Simulation summary

Crystal; Space group; System; Method; Remark; Result; experimental value
Sn₃GeS₆Se₂; No. 1; -; DFT-r2SCAN; -; atomic volume 28.8 A^3/atom; -
Mo₃S₅Se; No. 8; -; DFT (LDA); -; reciprocal of the direction-averaged inverse hole effective mass 0.706 m0; -
CaCrO4; I41/amd; (110) surface, 5.2 Å film; MS2; doubtful; E_vac − E_VBM 7.64 eV; -
ordered W₀.₂Mo₀.₈C; No. 38; -; DFT-PBEsol; -; atomic volume 10.2 A^3/atom; -
SnGeSTe; R3m; (11-20) surface, 8.3 Å film; r²SCAN+rVV10; -; EA 4.02 eV; -
α-Si3N4; P31c; Ga substituting for Si (site 1 of 2), 1 in 12; DFT (LDA); doubtful; "M_tot per cell 0.480 μB; largest single-site spin moment (m_max) 0.136 μB"; -
spinel cadmium indate; No. 227; -; DFT (LDA); -; ΔH_f -1.86 eV/atom; -
HfFeSi; No. 62; (010) surface plane, film 3.9 angstroms in thickness; DFT-PBEsol; doubtful; work function 4.30 eV; -
Cd₂HgZnSe₄; No. 156; neutral vacant Se site (next to 1 Cd and 3 Hg), cell size N_atoms = 32; HSE06@PBE; -; "computed largest gap near E_F 1.479 eV; computed electronic gap between occupied and empty levels 1.479 eV"; -
Ti₃F₆Br₅Cl; No. 5; -; PW91; doubtful: it includes the strain energy of another functional's geometry; ΔH_f -2.35 eV/atom; -
KNi₂Se₂; No. 139; (100) surface plane, film 7.7 angstroms in thickness; DFT-PBEsol; -; computed VBM–CBM gap 0.00 eV; bulk KNi2Se2 (I4/mmm): band gap = 0 eV (a metal, no gap)
B₂NP; No. 160; (11-20) surface plane, film 8.7 angstroms in thickness; HSE06@PBE; -; EA 4.11 eV; -
t-barium tetrafluorostannate; -; isolated sheet, 2-layer slab; PBE+D3(BJ); -; EA 2.20 eV; -
niobium diphosphide; No. 12; -; DFT-PBEsol; -; atomic volume 15.6 A^3/atom; -
indium vanadate-V; -; (010) surface plane, film 17.2 angstroms in thickness; SevenNet-0 (machine-learned potential); -; surface energy σ 0.46 J/m²; -
ordered Mo₀.₅W₀.₅Te₂; -; isolated sheet; DFT-PBEsol; -; work function 4.47 eV; -
ordered Ga₀.₅Al₀.₅N; No. 8; Si on the Ga site (site 1 of 3), on 1 of 9 sublattice sites; DFT-r2SCAN; -; substitution energy 1.03 eV; -
MnCo₃O₄; No. 12; -; DFT-HSE06; -; largest single-site spin moment (m_max) 3.655 μB; -
ordered PdSn₀.₅Ge₀.₅; No. 31; (100) surface plane, film 5.4 angstroms in thickness; DFT (LDA); -; work function 4.61 eV; -
Cd₃HgS₂Se₂; No. 8; (010) surface plane, film 8.6 angstroms in thickness; DFT-PBE; -; computed E_g^dir 1.348 eV; -
CsRbLiInCl₆; No. 216; Ge on the In site, on 1 of 4 sublattice sites; HSE06@PBE; doubtful; "computed largest gap near E_F 1.914 eV; M_tot per cell 1 μB"; -
hexagonal gallium nitride; -; (10-10) surface plane, film 8.3 angstroms in thickness; DFT-r2SCAN; -; E_vac − E_VBM 5.93 eV; "GaN (P63mc): ionisation energy = 7.5 eV (p-type; sum of electron affinity and band gap)"
epsilon-Fe2N-type ditungsten carbide; -; Ti on the W site, 5.56% Ti-doped; SCAN; -; electronic density of states near the Fermi level (within about 0.4 eV) 0.482 states/eV per atom; -
ScTiCN; No. 160; (11-20) surface plane, film 4.7 angstroms in thickness; PET-OMAD-S (machine-learned potential); -; surface energy σ 3.22 J/m²; -
hexagonal diamond Si; P63/mmc; neutral Li interstitial, 36-atom cell, from the pure elements; DFT-PBEsol; -; defect formation energy 0.07 eV; -
GeSiN2O; P21; (001) surface, 4.8 Å film; PET-OMAD-S (machine-learned potential); -; surface energy σ 1.51 J/m²; -
ordered Zr₀.₅Ti₀.₅O₂; No. 12; (100) surface plane, film 10.3 angstroms in thickness; DFT-PBE; -; E_vac − E_VBM 5.99 eV; -
HfSn₂S₅Se; No. 156; Sb on the S site (site 1 of 5), 5% Sb-doped; DFT-PBE; doubtful: the moment doesn't fit the electron count, so bands are partly filled on this k-mesh; "M_tot per cell 0.556 μB; largest single-site spin moment (m_max) 0.259 μB"; -
FeNiB; -; (010) thin film, approximately 8 Å in thickness, {100}-oriented with respect to the parent tetragonal axes; DFT-PBE; -; "electronic density of states near the Fermi level (within about 0.2 eV) 0.783 states/eV per atom; DOS spin polarization near E_F -49.57 %; largest single-site spin moment (m_max) 2.611 μB"; -
VNiSi; No. 216; neutral vacant vanadium site, cell size N_atoms = 24; DFT-PBEsol; doubtful; "electronic density of states near the Fermi level (within about 0.4 eV) 0.650 states/eV per atom; DOS spin polarization near E_F 26.78 %"; -
niobium diselenide; No. 194; isolated sheet, 4-layer slab; rVV10; -; work function 5.72 eV; NbSe2 (P63/mmc): work function = 5.9 eV
ordered Sn₀.₇₅Si₀.₂₅; No. 122; (110) surface plane, film 11.2 angstroms in thickness; DFT-PBEsol; -; surface energy σ 0.50 J/m²; -